Computed values

crystal & space group & method & result & lab value \\
\hline
BaRhBi3 & I4mm & GGA-PBE & volume per atom 30.9 Å³/atom & - \\
β-GaS & P63/mmc & r²SCAN & volume per atom 22.6 Å³/atom & volume = 21.57 Å³/atom (diffraction) \\
ReSbO6 & R-3 & HSE & computed bandgap energy 3.06 eV & - \\
ZrO2 & Pnma & r²SCAN & formation energy -3.72 eV atom⁻¹ & ZrO2 (phase not stated): formation enthalpy = -1097 kJ/mol (298 K) \\
Ba3SnO5 & I4cm & r2SCAN+rVV10 & density 6.16 g/cm³; cohesive energy 5.32 eV atom⁻¹ & - \\
Na2TaSbO6 & P21/m & r²SCAN & static dielectric constant 29.0 & - \\
anhydrite-type NaClO4 & - & r²SCAN & density 2.57 g/cm³; energy above the lowest-energy combination of other phases 66 meV atom⁻¹; cohesive energy 2.94 eV atom⁻¹ & density = 2.5 g/cm³ (orthorhombic, single crystal), cohesive energy = 2.818 eV per atom \\
C14 YMg2 & P63/mmc & r²SCAN & room-temperature resistivity 39.9 μΩ·cm & - \\